DFT results

crystal; space group; case; theory; mean atomic volume [Å³/atom]; expt.
orthorhombic InGaAl4P2As4; Pmm2; superlattice, 1/1 stacking; PET-OMAD-S (machine-learned potential); 22.8; -
orthorhombic PdRuFe4; Cmme; superlattice, 2/2 stacking; DFT (PBE); 13.0; -
rhombohedral In2AlGaSb4; R3m; superlattice, 2/2 stacking; PBE+D3(BJ); 32.2; -
monoclinic InGa3As2SbP; Pm; superlattice, 1/1 stacking; PET-OMAD-S (machine-learned potential); 24.8; -
tetragonal CsNaTe; P4/nmm; -; rSCAN; 40.7; -
cubic antiperovskite Sr3GeO; Pm-3m; -; DFT (PBEsol); 25.0; Sr3GeO (Pnma): volume = 25.73 Å³/atom (diffraction)
Cu2AlInO4; P3m1; 1 + 1 superlattice; MACE-MPA-0 (machine-learned potential); 12.1; -
tetragonal Ag2GaAlS4; I-4; -; PET-OMAD-S (machine-learned potential); 20.8; -
orthorhombic Ta2W2GeSi7; Imm2; superlattice, 1/1 stacking; DFT (PBEsol); 14.1; -
monoclinic Pb3CdSe4; C2/m; -; GFN1-xTB (tight binding); 25.6; -
monoclinic CsLuSeS; P2_1/m; superlattice, 2/2 stacking; DFT (r2SCAN); 29.6; -
trigonal ordered Mo0.5W0.5N; P3m1; superlattice, 2/2 stacking; DFT (PBEsol); 9.9; -
orthorhombic Ta2Mo; Fmmm; -; EAM (force field); 17.1; -
orthorhombic Ir2Au3; Immm; -; DFT (PBEsol); 15.8; -
ZnSnSbAs; P-4; 2 + 2 superlattice; PET-MAD-S 1.6 (machine-learned potential); 28.2; -
cubic perovskite SrTiO3; -; -; PET-OMAD-S (machine-learned potential); 11.8; volume = 11.91 Å³/atom (diffraction)
orthorhombic InAlGaN3; Pmm2; superlattice, 2/2 stacking; DFT (PBEsol); 12.5; -
monoclinic ordered Ge0.5Si0.5O2; P2_1; -; MACE-MPA-0 (machine-learned potential); 15.9; -
hexagonal Ni7Sn4; P-6m2; -; DFT (PBE); 14.9; -
orthorhombic ZrTiTa2W2; Pmna; superlattice, 2/2 stacking; PET-OMAD-S (machine-learned potential); 17.6; -
trigonal Co2Zn2O2TeSe; P3m1; superlattice, 1/1 stacking; DFT (PBEsol); 16.5; -
trigonal MnCdAsI; P3m1; -; DFT (PBE); 25.2; -
monoclinic BAlSbAs; Pm; superlattice, 3/3 stacking; DFT (PBEsol); 20.5; -
tetragonal ordered PbSe0.5S0.5; P4/mmm; superlattice, 1/1 stacking; MACE-MPA-0 (machine-learned potential); 28.8; -